Calculated properties

[r²SCAN] gamma-TaNO: mean atomic volume = 13.5 Å³ per atom [experiment: volume = 13.51 Å³/atom (diffraction)]
[HSE] SnPbGe₂Si₈ [P1, no. 1], +1.2% biaxial strain in the (010) plane: mean atomic volume = 23.3 Å³ per atom
[r²SCAN] Sr₆SSe₃Te₂ [C2/m, no. 12]: mean atomic volume = 32.6 Å³ per atom
[r²SCAN] V₃CrW₂ [Amm2, no. 38]: mean atomic volume = 13.7 Å³ per atom